Calculated properties

| Formula | Space group | Case | measured | Functional | Remark | Result |
|---|---|---|---|---|---|---|
| HfTi3N2 | Amm2 | - | - | PBEsol | - | density of states within about 0.2 eV of the Fermi level 0.475 states/eV per atom |
| orthorhombic MnCoSi | Pnma | (010) surface, 5.4 Å film | - | PBEsol | - | density of states within about 0.2 eV of the Fermi level 0.750 states/eV per atom; spin polarisation near the Fermi level -36.82 %; largest spin moment on one atom 3.151 μB |
| orthorhombic Mo2NiB2 | - | (010) surface plane, 9.0 Å film | - | LDA | - | density of states within about 0.2 eV of the Fermi level 0.470 states/eV per atom |
| WMoC | No. 156 | (11-20) surface plane, 7.6 Å film | - | PBE | - | density of states within about 0.2 eV of the Fermi level 0.700 states/eV per atom |
| CoNi3Si2 | No. 11 | (010) surface plane, 5.5 Å film | - | LDA | - | density of states within about 0.2 eV of the Fermi level 0.744 states/eV per atom |
| TaMoSe4 | No. 8 | 2D sheet, 1 layer | - | r²SCAN | - | density of states within about 0.2 eV of the Fermi level 0.546 states/eV per atom |
| HfZr2N3 | No. 164 | (10-10) surface plane, 8.4 Å film | - | r²SCAN | - | density of states within about 0.2 eV of the Fermi level 0.433 states/eV per atom |
| Mo2CSi | No. 31 | (100) surface plane, 6.0 Å film | - | PBEsol | - | density of states within about 0.2 eV of the Fermi level 0.530 states/eV per atom |
| Cr2MoS6 | No. 12 | 2D sheet, 1 layer | - | rev-vdW-DF2 | - | density of states within about 0.2 eV of the Fermi level 0.597 states/eV per atom; spin polarisation near the Fermi level 49.25 %; largest spin moment on one atom 0.671 μB |
| alpha-Co | No. 194 | - | ordered moment = 1.71 μB (powder, for Co) | PBEsol | - | density of states within about 0.2 eV of the Fermi level 0.852 states/eV per atom; spin polarisation near the Fermi level -62.03 %; largest spin moment on one atom 1.552 μB |
| ordered W0.5Mo0.5N | No. 58 | (100) surface plane, 9.8 Å film | - | PBEsol | - | density of states within about 0.2 eV of the Fermi level 0.464 states/eV per atom |
| tetrataenite (NiFe) | - | (101) surface plane, 12.1 Å film | - | PBE | - | density of states within about 0.2 eV of the Fermi level 0.790 states/eV per atom; spin polarisation near the Fermi level -49.76 %; largest spin moment on one atom 2.767 μB |
| fluorite-type Al2Cu | Fm-3m | (110) surface, 10.2 Å film | - | PBEsol | doubtful | density of states within about 0.2 eV of the Fermi level 0.324 states/eV per atom |
| TiVMnFe | No. 99 | (110) surface plane, 8.1 Å film | - | PBEsol | doubtful | density of states within about 0.2 eV of the Fermi level 1.023 states/eV per atom |
| SrIn2Al2 | No. 44 | (100) surface plane, 4.7 Å film | - | r2SCAN+rVV10 | - | density of states within about 0.2 eV of the Fermi level 0.596 states/eV per atom |
| HfTaC2 | No. 166 | (11-20) surface plane, 8.0 Å film | - | PBEsol | - | density of states within about 0.2 eV of the Fermi level 0.280 states/eV per atom |
| PdNiSi2 | Pmc21 | (010) surface, 11.9 Å film | - | PBEsol | - | density of states within about 0.2 eV of the Fermi level 0.463 states/eV per atom |
| LaCuAl3 | I4mm | (100) surface, 8.6 Å film | - | r²SCAN | - | density of states within about 0.2 eV of the Fermi level 0.558 states/eV per atom |
| MgAg2 | No. 71 | - | - | PBE | - | density of states within about 0.2 eV of the Fermi level 0.292 states/eV per atom; mean Fermi velocity 12.39 10⁵ m/s |
| RhCo | P-6m2 | (11-20) surface, 4.0 Å film | - | RPBE | - | density of states within about 0.2 eV of the Fermi level 1.323 states/eV per atom; spin polarisation near the Fermi level -23.22 %; largest spin moment on one atom 2.053 μB |
| CoNiGeSi | Pmc21 | (110) surface, 8.4 Å film | - | LDA | - | density of states within about 0.2 eV of the Fermi level 0.561 states/eV per atom |
| CoPtCu5 | No. 8 | (010) surface plane, 6.5 Å film | - | LDA | - | density of states within about 0.2 eV of the Fermi level 0.750 states/eV per atom; spin polarisation near the Fermi level -44.68 %; largest spin moment on one atom 1.647 μB |
| WMn2B4 | No. 71 | (010) surface plane, 7.7 Å film | - | PBE | - | density of states within about 0.2 eV of the Fermi level 0.477 states/eV per atom; spin polarisation near the Fermi level 5.81 %; largest spin moment on one atom 2.543 μB |
| SnSi4C3Ge2 | No. 160 | - | - | WC | - | density of states within about 0.2 eV of the Fermi level 0.127 states/eV per atom |
| LaMnAs | No. 129 | (100) surface plane, 4.0 Å film | - | PBEsol | doubtful | density of states within about 0.2 eV of the Fermi level 0.381 states/eV per atom; spin polarisation near the Fermi level 4.28 % |
| NiCu5 | No. 65 | (010) surface plane, 5.3 Å film | - | PBEsol | - | density of states within about 0.2 eV of the Fermi level 0.358 states/eV per atom |
| Ru2PtNi | No. 156 | (11-20) surface plane, 4.0 Å film | - | PBEsol | - | density of states within about 0.2 eV of the Fermi level 1.756 states/eV per atom; spin polarisation near the Fermi level -12.66 %; largest spin moment on one atom 0.506 μB |
| BaSi | Cmcm | - | - | SCAN | - | density of states within about 0.2 eV of the Fermi level 0.249 states/eV per atom |
| TaMo | - | slab cut parallel to the (010) plane, about 14 Å thick ({110} on the underlying cubic axes) | - | BLYP | - | density of states within about 0.2 eV of the Fermi level 0.767 states/eV per atom |
| RhPb2 | No. 140 | (101) surface plane, 11.0 Å film | - | PBEsol | - | density of states within about 0.2 eV of the Fermi level 0.627 states/eV per atom |
| CoNiSi4 | No. 123 | (101) surface plane, 12.4 Å film | - | PBEsol | - | density of states within about 0.2 eV of the Fermi level 0.274 states/eV per atom |
| Ni2MnFe | No. 123 | (110) surface plane, 7.4 Å film | - | LDA | - | density of states within about 0.2 eV of the Fermi level 0.967 states/eV per atom; spin polarisation near the Fermi level -46.07 %; largest spin moment on one atom 4.090 μB |